Calculated properties

RuReO₄ (C2/m, No. 12)
functional: r²SCAN
formation energy: -1.45 eV per atom

GdPd₆In (Fm3̄m, No. 225)
functional: r²SCAN
magnetic moment: 0.89 μ_B/atom

Th₃Ir₄Si₄ (Immm, No. 71)
functional: r²SCAN
formation energy: -1.16 eV per atom

Ra₂GaO₃Cl (P4/nmm, No. 129)
functional: r²SCAN
formation energy: -2.52 eV per atom

RhO(OH) (Pmn21)
functional: PBE
calculated electronic band gap: 0.90 eV

S₂Cl₃ (P1̄, No. 2)
functional: r2SCAN+D4
magnetic moment: 0.00 μ_B/atom

inverse trirutile Cr₂MoO₆
functional: r²SCAN
magnetic moment: 0.00 μ_B/atom

MnPd₃ (P6₃/mmc, No. 194)
functional: r²SCAN
formation energy: -0.34 eV per atom

PdSn2 (Cmce)
functional: r²SCAN
crystal density: 8.71 g cm⁻³
energy above the convex hull of competing phases: 7 meV/atom
cohesive energy (E_coh): 3.87 eV per atom
DOS at the Fermi level: 0.34 per eV per atom

RbBa₂NiH₅ (I4/mcm, No. 140)
functional: the learned potential PET-OMATPES, at its own relaxed structure and not DFT's
MLIP-relaxed volume: 17.97 Å³/atom
E_f (MLIP energies, MLIP-relaxed geometries): -0.451 eV per atom
ML-potential decomposition energy (negative if stable, all structures relaxed with the same potential): 72 meV/atom

alpha-platinum dioxide (P3̄m1, No. 164)
functional: HSE06
calculated direct gap Eg^dir: 3.61 eV

VCr₂Os₂ (I4/mmm, No. 139)
functional: PBE
formation energy: -0.03 eV per atom

Cu₄Co₅O₉ (Cm, No. 8)
functional: r2SCAN+U
volume: 9.8 Å³/atom

CsVH₃ (P6₃/mmc, No. 194)
functional: r2SCAN+rVV10
crystal density: 3.60 g cm⁻³
energy above the convex hull of competing phases: -64 meV/atom
cohesive energy (E_coh): 2.91 eV per atom

GdThGe₄ (P6/mmm, No. 191)
functional: r²SCAN
maximum atomic magnetic moment μ_max: 7.09 μ_B
magnetization: 0.00 T
absolute DOS spin polarization at EF: 0.0 %
energy change from FM to the most stable non-FM ordering: -3 meV per magnetic atom

LiCeMgHg (F-43m)
functional: r²SCAN
calculated electronic band gap: 0.00 eV

sodium gallium hydride (P3₁21, No. 152)
functional: r²SCAN
crystal density: 2.08 g cm⁻³
energy above the convex hull of competing phases: 9 meV/atom
cohesive energy (E_coh): 2.37 eV per atom

Ba₂Rh₄GaSb (P3̄m1, No. 164)
functional: r2SCAN+rVV10
volume: 23.9 Å³/atom

Li₇N₂Cl (P3̄m1, No. 164)
functional: r2SCANh
calculated electronic band gap: 2.62 eV

Mn3O5 (C2/m)
functional: r2SCAN+U
volume: 11.3 Å³/atom

sodium metasilicate (Cmc2₁, No. 36)
functional: r2SCAN0
volume: 12.5 Å³/atom
experiment: volume 12.58 Å³/atom (diffraction)

Na₃Lu₅Au₂O₁₀ (R3̄m, No. 166)
functional: HSE06
calculated direct gap Eg^dir: 3.69 eV

TaRuIrSi (C2/m, No. 12)
functional: r²SCAN
volume: 14.5 Å³/atom

Ca₂YH₇ (P3m1, No. 156)
functional: r²SCAN
volume: 11.3 Å³/atom

ScMgAg (P6̄2m, No. 189)
functional: r²SCAN
formation energy: -0.18 eV per atom

V₅O₁₂ (Imm2, No. 44)
functional: r²SCAN
crystal density: 3.77 g cm⁻³
energy above the convex hull of competing phases: 165 meV/atom
cohesive energy (E_coh): 5.72 eV per atom

orthorhombic thulium orthochromite
functional: r2SCAN+U
formation energy: -3.29 eV per atom

MnW₂O₄ (I4₁/amd, No. 141)
functional: r2SCAN+U
crystal density: 9.25 g cm⁻³
energy above the convex hull of competing phases: 242 meV/atom

MnBO3 (R-3)
functional: r2SCAN+U+rVV10
formation energy: -2.33 eV per atom

LuY₃S₄I₄ (Cmm2, No. 35)
functional: HSE06
calculated direct gap Eg^dir: 3.50 eV

TaNbO₂N₂ (P1̄, No. 2)
functional: r2SCANh
magnetic moment: 0.00 μ_B/atom

EuRhGe (I41md)
functional: r²SCAN
volume: 21.9 Å³/atom